DFT results

A neutral Ru vacancy (next to 1 Nb, 8 Ru and 3 Ta) in NbRu6Ta (#12) (32-atom simulation cell, with respect to the elemental phases) was studied in r²SCAN, where its defect formation energy equals 2.35 eV.

A neutral Zn-on-Sc antisite in ScTaReZn (F-43m) (32-atom cell, from the pure elements) was studied in GGA-PBEsol, where its defect formation energy equals 1.21 eV.

Experiment gives Ba2CoO4 (monoclinic, P21/c) an ordered moment of 2.69 μB (single crystal, for Co, 5 K, single-crystal neutron diffraction). Within HSE, Ba2CoO4 (#62) (remark: not the ground state) is found to have a theoretical gap between filled and empty levels of 2.793 eV and a largest spin moment on one atom of 3.028 μB.

Within GGA-PBEsol, a (100)-oriented Cu2Sb-type AlGeMn surface (#129) (9.6 Å thin film) is found to have a mean distance to the nearest neighbour of 2.477 Å, a distance between the film's outermost nuclei of 8.018 Å and a shortest distance between two atoms of 2.435 Å.

Within GGA-PBEsol, Pb substituting for Al (site 2 of 3) in GaAl6 (R-3m) (1 in 24) (remark: doubtful) is found to have a density of states within about 0.4 eV of the Fermi level of 0.374 states/eV per atom.

A neutral S vacancy in Bi2O2S (#69) (25-atom simulation cell, with respect to the elemental phases) was studied in GGA-PBE, where its defect formation energy equals 2.98 eV.

a (11-20)-oriented HgMg3S2Se2 surface (#156) (8.3 Å thin film) was studied in HSE06@PBE, where its theoretical smallest direct gap equals 2.951 eV.

O4SiSn (#30) was studied in r²SCAN, where its volume equals 9.8 Å³/atom.

a (010)-oriented marcasite-type FeSe2 surface (#58) (11.6 Å thin film) was studied in GGA-PBE (remark: doubtful), where its surface energy equals 0.94 J/m2.

Within rev-vdW-DF2, Pb4Se3Te (#221) is found to have a volume of 30.8 Å³/atom.

Within GGA-PBE, GeHf2O8Si (#12) is found to have a mean electron mass of 0.38 m_e.

a (010)-oriented HfN3TiZr surface (#44) (4.4 Å thin film) was studied in GGA-PBEsol, where its surface energy equals 1.62 J/m2.

The (11-20) surface of GaAlAs2 (P3m1) (6.0 Å film) was studied in GGA-PBEsol, where its theoretical band gap equals 0.82 eV.

Within MACE-MPA-0 (machine-learned potential), a (100)-oriented NbO2 surface (#12) (18.4 Å thin film) is found to have a surface energy of 1.03 J/m2.

a (010)-oriented Ca2O4Sn surface (#55) (9.7 Å thin film) was studied in GGA-PBEsol, where its mean distance to the nearest neighbour equals 2.125 Å, its distance between the film's outermost nuclei equals 8.423 Å and its shortest distance between two atoms equals 2.027 Å.

a (010)-oriented CNNbTa surface (#8) (4.5 Å thin film) was studied in PET-MAD-S 1.6 (machine-learned potential), where its surface energy equals 3.31 J/m2.

A neutral B antisite on the P site in B6N5P (#146) (48-atom simulation cell, with respect to the elemental phases) was studied in SevenNet-l3i5 (machine-learned potential), where its defect formation energy equals -0.77 eV.

CCr4Mo4N7 (#156) was studied in GGA-PBE (remark: doubtful), where its lattice constant a equals 2.784 Å and its lattice constant c equals 21.79 Å.

Cu3TaSe3S (R3m) was studied in GGA-PBEsol, where its hole mass (harmonic mean over directions) equals 0.579 m_e and its energy of mixing from Cu3TaS4 and Cu3TaSe4 in the P-43m structure equals -2.791 meV/atom.

Within LAK, an atomically thin sheet of MoS2Te2W (#8) (3L) (remark: doubtful) is found to have a work function of 3.04 eV.

Within GGA-PBE, a film with its surfaces parallel to the (11-20) planes of CMo (approximately 7 Å thick, with Ge on the outermost C sites) is found to have a mean distance to the nearest neighbour of 2.270 Å, a height between the outermost atoms of 7.363 Å and a distance from a replaced site to the nearest atom of the rest of the film of 2.720 Å.

Within HSE06@PBE, a (010)-oriented β-NOTa surface (7.6 Å thin film) is found to have an ionization energy of 4.07 eV.

A neutral C interstitial in Hf2InC MAX phase (P63/mmc) (32-atom cell) was studied in r²SCAN, where its largest shift of a host atom equals 0.207 Å.

AlCNbTi (#187) was studied in r²SCAN, where its density of states within about 0.4 eV of the Fermi level equals 0.336 states/eV per atom.